Calculated properties

1. Mo-Ru-Al compound MoRu₄Al₃ [P4/mmm]: HSE06 bulk modulus 255 GPa
2. Ta-Pd-Zn compound TaPd₆Zn [P4/mmm], at 3 GPa: r2SCAN change in volume -1.494 %
3. Mg2Hg3Te5 [I-4m2], +1.6% biaxial strain in the (001) plane: r2SCAN volume 35 Å³/atom
4. titanium indium germanide (Ti₂InGe) [P4/mmm]: PBEsol reflectance at 589 nm 59.52 %, refractive index at 589 nm 2.577, extinction coefficient at 589 nm 3.559, refractive index at 193 nm 1.110, extinction coefficient at 193 nm 2.724
5. GaCo₂Ir₂Cr₂Si [P4̄m2]: r2SCAN bulk modulus 233 GPa
6. Y-Pd-Al compound YPd₅Al₄ [P4/mmm], +1.5% [100] uniaxial strain, lateral dimensions fixed: PBEsol (remark: doubtful) density of states within about 0.2 eV of the Fermi level 0.400 states/eV per atom
7. titanium aluminum tin germanide (Ti₄Al₂Sn₅Ge) [Cm]: r2SCAN volume 19 Å³/atom
8. NbTl₂SCl₅ [I4mm]: rMS-RPBEl (remark: doubtful: it relaxed to a cell whose proportions differ from the given one's by over 8%) theoretical band gap 2.2 eV
9. Lu-Hg-Sn compound LuHgSn₂ [P4/nmm]: r2SCAN-L (remark: doubtful: it includes the strain energy of another functional's geometry) formation energy -0.3 eV/atom
10. LaSc3Se6 [Imm2]: MACE-MPA-0+D3(BJ) (machine-learned potential) volume 25 Å³/atom
11. cobalt manganese titanium oxide (CoMn₂TiO₆) [R3]: OFR2 largest spin moment on one atom 3.925 μB
12. PtRuF6 [P312], on the lattice of NiRuF6: HSE06 largest spin moment on one atom 1.138 μB
13. Ta-V-Au compound Ta₅VAu₂ [P4̄m2]: r2SCAN density of states within about 0.2 eV of the Fermi level 0.907 states/eV per atom, spin polarisation near the Fermi level 21.30 %, largest spin moment on one atom 1.485 μB
14. SnInCu₂Ag₂Sc₂ [P4̄m2]: r2SCAN+SOC volume 18 Å³/atom
15. Zn₂NiIr₂FeTa₂ [P4̄m2]: PBEsol density of states within about 0.2 eV of the Fermi level 0.462 states/eV per atom
16. molybdenum tungsten oxide (MoWO₆) [P4mm], uniaxial strain ε = -0.8% along [110]: rev-vdW-DF2 (remark: doubtful: the gap is so narrow that the bands may be crossed or inverted) theoretical smallest direct gap 0.136 eV
17. titanium indium nitride (Ti₃InN) [Pm3̄m], biaxially strained by +1% in the (001) plane: PET-OMat-S (machine-learned potential) energy relative to the unstrained cell 1.184 meV/atom, mean in-plane stress, positive in tension 1.302 GPa
18. In4AlN4As [R3m], +1.2% uniaxial strain along [0001]: r2SCAN lattice constant a 3.543 Å, lattice constant c 45.99 Å, density 6.149 g/cm³, mean distance to the nearest neighbour 2.137 Å, shortest distance from Al to its first shell of neighbours 1.872 Å, longest distance from Al to its first shell of neighbours 2.110 Å
19. Ca-Rh compound Ca₂Rh [I4/mmm]: RPA@r2SCAN formation energy -0.2 eV/atom
20. thorium zirconium titanium oxide (ThZrTiO₆) [Cm], +1.6% [100] uniaxial strain, lateral dimensions fixed: HSE06 (remark: doubtful) electron effective mass 3.20 m_e
21. UPO [P4/nmm]: BEEF-vdW largest spin moment on one atom 2.359 μB
22. VSi2 [I4/mmm]: PET-OMat-S (machine-learned potential) elastic constant C44 180.3 GPa, Poisson's ratio (Hill average) 0.250 [measured: VSi2 (P6222): Poisson's ratio 0.158 (single crystal, Hill average of measured single-crystal elastic constants)]
23. Ir7Hg [Fm-3m], -1.5% biaxial strain in the (111) plane: MS2 density of states within about 0.2 eV of the Fermi level 0.971 states/eV per atom, energy relative to the unstrained cell 15.14 meV/atom, mean in-plane stress, positive in tension -11.41 GPa
24. Hf-Pd-Cu compound HfPdCu [I4mm]: RPA@PBEsol (remark: doubtful: it includes the strain energy of another functional's geometry) formation energy -0.6 eV/atom
25. lead selenide (Pb₂Se₃) [R3̄m], at the lattice parameters of Sn₂Se₃: r2SCAN+rVV10 density of states within about 0.2 eV of the Fermi level 0.473 states/eV per atom
26. barium molybdenum oxide (Ba₃MoO₆) [C2/m], strained +2.25% in shear between [100] and [010]: r2SCAN hole mass (harmonic mean over directions) 1.865 m_e, energy relative to the unstrained cell 0.211 meV/atom, shear stress 0.189 GPa
27. ZnMg₂BN₃ [P6₃/mmc], (0001) in-plane biaxial strain of -2.25%, no out-of-plane cell relaxation: LDA hole mass (harmonic mean over directions) 0.490 m_e
28. aluminum bismuth selenide (AlBiSe) [Pnma]: mBEEF (remark: doubtful) refractive index at 589 nm 3.685, extinction coefficient at 589 nm 0.407
29. Bi₂TeO₆ [Cmce], biaxially strained by -3% in the (100) plane: GLLB-SC theoretical band gap 2.8 eV
30. ilmenite-type magnesium metagermanate [R3̄], uniaxial strain ε = +0.5% along [0001]: HSE06 lattice constant a 4.932 Å, lattice constant c 13.81 Å, density 4.964 g/cm³, mean distance to the nearest neighbour 1.892 Å, shortest distance from Ge to its first shell of neighbours 1.860 Å, longest distance from Ge to its first shell of neighbours 1.945 Å [measured: unstrained MgGeO3 (hexagonal, R-3): a = 4.94, c = 13.76 Å (single crystal); unstrained MgGeO3 (ilmenite, R-3): density 4.97 g/cm³]
31. Co-Ni-Pt-Sn compound Co₂Ni₃PtSn₆ [Pm]: PBEsol formation energy -0.1 eV/atom
32. Y-Zn-Al compound YZnAl [P6₃/mmc], at the lattice parameters of YZnSn: HSE06 theoretical band gap 0.0 eV